(110)-oriented tetragonal Al5 Ni1 Rh2 Ru2 surface [#99], t_film = 8.4 Å
functional: HSE
calculated energy gap: 0.0 eV

(100)-oriented tetragonal Ge1 Ni1 Zr4 surface [#97], t_film = 13.0 Å
functional: HSE
calculated energy gap: 0.0 eV

monoclinic Cu3 In1 Pd4 Sn1 [#8]
functional: HSE
calculated energy gap: 0.0 eV

MnRh2Al3 [P4/mmm]
functional: HSE
calculated energy gap: 0.0 eV

monoclinic Al2 Co3 Nb4 Ni3 [#6]
functional: LDA
calculated energy gap: 0.0 eV

monoclinic Ga1 In3 S1 Se2 Te1 [#10]
functional: GW (G0W0 from r2SCAN)
calculated energy gap: 1.4 eV

(010)-oriented monoclinic N2 O1 Zr8 surface [#12], t_film = 3.8 Å
functional: LDA
calculated energy gap: 0.0 eV

trigonal Ba1 Br6 Ca2 [#162]
functional: HSEsol
calculated energy gap: 5.7 eV

(101)-oriented tetragonal Bi1 O2 Zr2 surface [#139], t_film = 3.5 Å
functional: r²SCAN
calculated energy gap: 0.0 eV

TiSiO4 [P-421m], (001) surface, 5.7 Å film
functional: TASK
calculated energy gap: 3.5 eV

Zr2TeSe [Amm2]
functional: HSE
calculated energy gap: 0.0 eV

(100)-oriented stannite copper iron tin sulfide surface, t_film = 5.4 Å
functional: HSE
remark: not the ground state
calculated energy gap: 0.0 eV
experiment: bulk Cu2FeSnS4 (I-42m): optical gap = 1.32 eV (at an unstated temperature, from a Tauc plot of absorbance, the lower of two powders, the other giving 1.39 eV)

CuAuSn [I4/mmm]
functional: HSE
calculated energy gap: 0.0 eV

monoclinic ordered In0.75Ga0.25Se [#6], 2D form, 1 monolayer
functional: rev-vdW-DF2
calculated energy gap: 1.5 eV

(11-20)-oriented hexagonal B2 Ge1 Nb4 Sn1 surface [#187], t_film = 8.2 Å
functional: HISS
calculated energy gap: 0.0 eV

(010)-oriented monoclinic Al1 In1 N3 Sc1 surface [#15], t_film = 9.3 Å
functional: HSE
calculated energy gap: 0.7 eV